Simulation summary

We ran MACE-MPA-0 (machine-learned potential) on HgTlInSnI4 (Cm) and found that its formation enthalpy is -0.60 eV atom⁻¹.
When VTa2B4 (Immm) is calculated with SOGGA, the formation enthalpy is -0.83 eV atom⁻¹.
When YScO3 (R-3) is calculated with r2SCAN meta-GGA, the formation enthalpy is -3.86 eV atom⁻¹.
When Ag3CoLa2Si4 (C222) is calculated with mBEEF (remark: not the ground state; doubtful: it includes the strain energy of another functional's geometry), the formation enthalpy is -0.49 eV atom⁻¹.
We ran rSCAN on γ-titanium monoaluminide (remark: doubtful: it includes the strain energy of another functional's geometry) and found that its formation enthalpy is -0.46 eV atom⁻¹. As measured, it has a formation enthalpy of -72.7 kJ/mol.
We ran r2SCAN meta-GGA on In2SbTe (P4/mmm) and found that its formation enthalpy is -0.25 eV atom⁻¹.
When In2TeMoO8 (Cmmm) is calculated with r2SCAN meta-GGA, the formation enthalpy is -1.67 eV atom⁻¹.
When W2SeS2Te (P1) is calculated with rVV10 (remark: doubtful: it relaxed to a cell whose proportions differ from the given one's by over 8%), the formation enthalpy is -0.53 eV atom⁻¹.
When TiV5C3 (R3) is calculated with SevenNet-0 (machine-learned potential), the formation enthalpy is -0.52 eV atom⁻¹.
When Rh2CdAu3Zn6 (I4mm) is calculated with HSE06 hybrid DFT, the formation enthalpy is -0.34 eV atom⁻¹.
We ran TM on MgCaS2 (Cmcm) and found that its formation enthalpy is -1.81 eV atom⁻¹.
We ran r2SCAN meta-GGA on MgCd3Zn2Se6 (P3m1) and found that its formation enthalpy is -0.88 eV atom⁻¹.